How well do first-principles methods describe Rb2AgAu3I8 (C2/c)?

### Volume
| source | value | notes |
|---|---|---|
| r2SCAN+rVV10 | 36.16 Å³/atom | calculated |
| experiment | 36.73 Å³/atom | diffraction |